Calculated properties

formula & symmetry & case & theory & remark & result & experimental value \\
\hline
Zr$_{2}$Zn & No. 139 & - & PBE & - & enthalpy of formation -0.18 eV atom⁻¹ & - \\
Cs3VO4 & P213 & no spin & r²SCAN+U & - & ρ 4.59 g/cc & - \\
ThCo$_{2}$Si$_{2}$ & No. 139 & - & r2SCAN & - & ρ 8.63 g/cc; ΔE vs. competing phases -115 meV per atom; crystal binding energy relative to isolated atoms 5.67 eV atom⁻¹; N(E$_{F}$) 0.52 per eV per atom & - \\
1T-SnSe2 & P-3m1 & - & optB86b-vdW & - & ρ 5.84 g/cc; ΔE vs. competing phases -19 meV per atom & density 6.01 g/cm³ (trigonal) \\
Tl$_{2}$ZnNiF$_{6}$ & No. 123 & - & r²SCAN+U & - & ρ 7.77 g/cc; ΔE vs. competing phases 1 meV per atom & - \\
AgScSe$_{2}$ & No. 160 & element: Ag, temperature: 400, vacancies: 2 & PET-MAD, by classical dynamics & the mean slope of a curved Arrhenius plot, from simulated cells that differ widely & activation energy of silver self-diffusion with 2% vacancies on the silver sublattice from molecular dynamics with a universal machine-learning interatomic potential -0.09 eV & - \\
PaIrSn & F-43m & - & r2SCAN & - & ρ 12.55 g/cc; crystal binding energy relative to isolated atoms 6.35 eV atom⁻¹ & - \\
RbLiHgCl4 & I-4 & - & HSEsol & - & computed E$_{g}$ (direct) 4.12 eV; ρ 3.48 g/cc & - \\
Si$_{2}$O$_{3}$Cl$_{2}$ & No. 199 & - & r2SCAN & - & enthalpy of formation -2.44 eV atom⁻¹ & - \\
yttrium orthoferrite & No. 161 & - & r²SCAN+U & - & mean atomic volume 11.7 Å3/atom & YFeO3 (Pnma): volume 11.19 Å³/atom (diffraction) \\
K$_{3}$TlO$_{3}$ & No. 14 & - & r2SCAN & - & enthalpy of formation -1.21 eV atom⁻¹ & - \\
ThMn$_{2}$Si$_{2}$ & No. 139 & - & PBEsol+DMFT at 600 K with a fixed double counting, paramagnetic & - & energy gap from paramagnetic DMFT 0.0 eV; maximum DMFT instantaneous local moment √⟨m_z²⟩ 3.04 Bohr magnetons; largest long-lived local moment of the paramagnet along a single axis from dynamical mean-field theory 2.6 Bohr magnetons & - \\
Cs$_{2}$Li$_{2}$NiO$_{4}$ & No. 2 & - & r²SCAN+rVV10 & - & magnetic moment per atom 0.00 Bohr magnetons per atom & - \\
KAg$_{2}$LaTe$_{4}$ & No. 107 & - & r²SCAN+rVV10 & - & ρ 6.41 g/cc; ΔE vs. competing phases 44 meV per atom; crystal binding energy relative to isolated atoms 3.57 eV atom⁻¹; N(E$_{F}$) 0.14 per eV per atom & - \\
BaS2 & C2/c & - & PBE & - & magnetic moment per atom 0.00 Bohr magnetons per atom & - \\
Ca2MnSbO6 & P21/m & - & r²SCAN+U & - & transport spin polarization for the optimal current direction 0.0 %; maximum altermagnetic spin splitting 0.00 eV; average altermagnetic (AM) splitting of opposite-spin bands 0.000 eV; E(lowest non-altermagnetic order) − E(lowest altermagnetic order) -6.7 meV per magnetic atom & - \\
Zn2Mn3OsO8 & R-3m & - & r2SCAN & - & mean atomic volume 11.1 Å3/atom & - \\
wolframite-type iron vanadate & - & - & PBE & - & maximum local moment m$_{max}$ 3.52 Bohr magnetons; magnetization 0.00 T; magnetic energy difference ΔE = E$_{other}$ − E$_{FM}$ (lowest-energy other order) -64.5 meV per magnetic atom & FeVO4 (P-1): ordered moment 4.51 μB (for Fe, the largest of three sites, along the ellipse's major axis, at 2 K, by neutron diffraction) \\
Hf$_{4}$Sb$_{2}$O$_{13}$ & No. 46 & - & r²SCANh & - & magnetic moment per atom 0.00 Bohr magnetons per atom & - \\
boron phosphate & No. 9 & - & r2SCAN & - & ρ 2.72 g/cc; ΔE vs. competing phases 11 meV per atom; crystal binding energy relative to isolated atoms 5.96 eV atom⁻¹ & BPO4 (high-cristobalite type, I-4): density 2.76 g/cm³ (flotation) \\
RbSbS$_{2}$ & No. 166 & - & HSE06 & - & computed E$_{gap}$ 1.43 eV & - \\
CsTlOF$_{2}$ & No. 36 & - & HSE06 & - & magnetic moment per atom 0.00 Bohr magnetons per atom & - \\
SrHfP$_{2}$ & No. 166 & - & r2SCAN & - & mean atomic volume 22.7 Å3/atom & - \\
Cs$_{2}$SrMgBi$_{2}$ & No. 11 & - & r²SCAN+rVV10 & - & magnetic moment per atom 0.00 Bohr magnetons per atom & - \\
Sr2MnO2Cl2 & I4/mmm & - & r²SCAN+U & - & magnetic moment per atom 0.00 Bohr magnetons per atom & - \\
Lu2Fe24C & P4/mmm & - & r2SCAN & - & mean atomic volume 12.6 Å3/atom & - \\
NaBC5 & Pm & - & r2SCAN & - & bulk elastic modulus 121 GPa & - \\
NaTl$_{2}$MoF$_{6}$ & No. 225 & - & r2SCAN & - & computed E$_{gap}$ 1.72 eV & - \\
KMn(SeO$_{4}$)$_{2}$ & No. 2 & - & r2SCAN & - & maximum local moment m$_{max}$ 3.27 Bohr magnetons; magnetization 0.00 T; magnetic energy difference ΔE = E$_{other}$ − E$_{FM}$ (lowest-energy other order) -2 meV per magnetic atom & - \\
ScNi$_{2}$Si & No. 225 & - & r2SCAN & - & ρ 6.20 g/cc; ΔE vs. competing phases 164 meV per atom; crystal binding energy relative to isolated atoms 5.13 eV atom⁻¹; N(E$_{F}$) 0.54 per eV per atom & - \\
filled skutterudite ThPt$_{4}$Ge$_{12}$ & - & - & PBE & - & ρ 9.49 g/cc; ΔE vs. competing phases 2 meV per atom; crystal binding energy relative to isolated atoms 4.70 eV atom⁻¹; N(E$_{F}$) 0.46 per eV per atom & - \\
Li2SrSnSe4 & I-42m & - & PBE & - & magnetic moment per atom 0.00 Bohr magnetons per atom & - \\